Formula & Symmetry & Case & Theory & Remark & Result & observed \\
\hline
stishovite (SiO2) & P42/mnm & (110) surface, 8.9 Å film & HSE & - & theoretical energy gap 5.63 eV & bulk SiO2 (P42/mnm): optical gap 8.75 eV (single crystal, 290 K, optical absorption threshold) \\
ordered SrAu2In0.5Ga1.5 & P-4m2, no. 115 & neutral V_Au center (site 3 of 3), 30-atom simulation cell & r²SCAN & - & D(E) averaged from about 0.4 eV below to about 0.4 eV above EF 0.437 states/eV per atom & - \\
Hf4ZrC4N & R3m, no. 160 & neutral N_i center, 40-atom cell, chemical potentials of the pure elements & SOGGA & doubtful: it includes the strain energy of another functional's geometry & formation energy E_f 1.90 eV & - \\
Ta2CrS6 & C2/m, no. 12 & - & HSE06+D3(BJ) & - & magnetic moment per atom 0.28 μB/atom & - \\
Rh3Pt5 & I4/mmm, no. 139 & Zn_Pt center (next to 8 Pt and 4 Rh), 20% Zn substitution & r2SCAN+SOC & - & D(E) averaged from about 0.4 eV below to about 0.4 eV above EF 1.009 states/eV per atom & - \\
PdNiIn3(11-20) slab & P-3m1, no. 164 & film thickness 4.4 Å & HSE12s & - & E_vac − EF 4.36 eV & - \\
Ca6VO8 & Fm-3m & - & GGA-PBEsol & - & lattice parameter a 9.333 Å & - \\
CaLaPd4Ge2 & P-6m2 & (11-20) surface, 10.9 Å film & HSE & - & theoretical energy gap 0.00 eV & - \\
RuFeIr4(110) slab & Pmmm, no. 47 & film thickness 8.7 Å & r²SCAN & - & magnetic moment per atom 0.45 μB/atom & - \\
Sc4RuIr3 & I4/mmm & neutral Ru vacancy, 32-atom cell & GGA-PBEsol & - & D(E) averaged from about 0.4 eV below to about 0.4 eV above EF 0.344 states/eV per atom & - \\
ordered PtS0.5Se1.25Te0.25 & P3m1, no. 156 & neutral V_Se center (site 2 of 5), 36-atom simulation cell & r2SCAN+D3(BJ) & - & average outward displacement of the defect's nearest neighbors -0.015 Å; maximum atomic displacement in the host lattice 0.143 Å & - \\
MoPd2 & R-3m & (10-11) surface, 11.9 Å film & GGA-PBEsol & - & E_vac − EF 4.92 eV & - \\
monoclinic Ba2BiSbO6 & - & - & HSE & - & volume 15.6 Å³ per atom & volume 15.54 Å³/atom (diffraction) \\
Zr2AuZn(110) slab & P4/mmm, no. 123 & film thickness 4.4 Å & HSE & - & D(E) averaged from about 0.2 eV below to about 0.2 eV above EF 1.223 states/eV per atom & - \\
SnSeTe(010) slab & Pnma, no. 62 & film thickness 6.0 Å & rev-vdW-DF2 & - & ionisation energy 5.17 eV & - \\
Hf2Ta3Nb2C7 & R-3m, no. 166 & - & r2SCAN+SOC & - & D(E) averaged from about 0.4 eV below to about 0.4 eV above EF 0.278 states/eV per atom & - \\
Ta5W4Ru & P4/mmm & (110) surface, 9.0 Å film & SCAN+rVV10 & - & D(E) averaged from about 0.2 eV below to about 0.2 eV above EF 0.756 states/eV per atom & - \\
Mg2RhSn & P63/mmc, no. 194 & Pd_Rh center, 1 out of 8 & BEEF-vdW & - & D(E) averaged from about 0.4 eV below to about 0.4 eV above EF 0.349 states/eV per atom & - \\
IrO2 & P42/mnm & neutral O vacancy, 24-atom cell & LDA & - & D(E) averaged from about 0.4 eV below to about 0.4 eV above EF 0.486 states/eV per atom & - \\
W3VS4Te4 & P3m1, no. 156 & - & r2SCAN+D3(BJ) & - & degree of spin polarisation around EF -26.76 %; largest local magnetic moment (spin contribution) 1.007 μ_B & - \\
ordered W0.5Mo0.5S0.5Se1.5 & Pm, no. 6 & - & LDA & doubtful: it includes the strain energy of another functional's geometry & E_f -0.76 eV per atom & - \\
FeNiB & Pnma & O substituting for B, 1 in 8 & r2SCAN+rVV10 & - & D(E) averaged from about 0.4 eV below to about 0.4 eV above EF 0.478 states/eV per atom; degree of spin polarisation around EF -37.62 %; net spin magnetization integrated over the cell 23.78 μ_B; largest local magnetic moment (spin contribution) 2.841 μ_B & - \\
Al2Fe25 & I4/mmm, no. 139 & pair in the middle configuration & HSE & - & D(E) averaged from about 0.4 eV below to about 0.4 eV above EF 0.495 states/eV per atom; degree of spin polarisation around EF -52.81 %; net spin magnetization integrated over the cell 71.85 μ_B; largest local magnetic moment (spin contribution) 3.150 μ_B & - \\
TiTa2Ru4Al(110) slab & P4/mmm, no. 123 & film thickness 4.4 Å & GGA-PBEsol & - & surface energy σ 2.52 J/m² & - \\
Ti6In2O & Fm-3m & (111) surface, 14.3 Å film & SevenNet-l3i5 (machine-learned potential) & - & surface energy σ 1.37 J/m² & - \\
Hf2ZnC(10-10) slab & P63/mmc, no. 194 & film thickness 11.2 Å & LDA & - & E_vac − EF 3.54 eV & - \\
TaNb2N3 & P-3m1, no. 164 & Bi_Nb center (site 1 of 2), 1 out of 16 & SG4 & - & D(E) averaged from about 0.4 eV below to about 0.4 eV above EF 0.236 states/eV per atom & - \\
ZrIrCuAl & F-43m, no. 216 & - & MS1 & doubtful: it includes the strain energy of another functional's geometry & E_f -0.69 eV per atom & - \\
Hf3NbCN2 & Imm2, no. 44 & - & optB88-vdW & doubtful: it includes the strain energy of another functional's geometry & E_f -1.39 eV per atom & - \\
NbVO5 & Pmn21, no. 31 & Mo_Nb center, 25% Mo substitution & r2SCAN+SOC & - & net spin magnetization integrated over the cell 0.987 μ_B; largest local magnetic moment (spin contribution) 0.902 μ_B; largest single-atom μ_orb (magnitude) 0.007 μ_B & - \\
Zn5Se4Te & Imm2 & - & r²SCAN & - & theoretical max. energy gap near EF 1.463 eV; theoretical HOMO-LUMO energy gap ΔEHL 1.463 eV & - \\
ZrVPt6 & P4/mmm, no. 123 & neutral Vac_Zr center, 32-atom cell, chemical potentials of the pure elements & r²SCAN & - & formation energy E_f 4.54 eV & - \\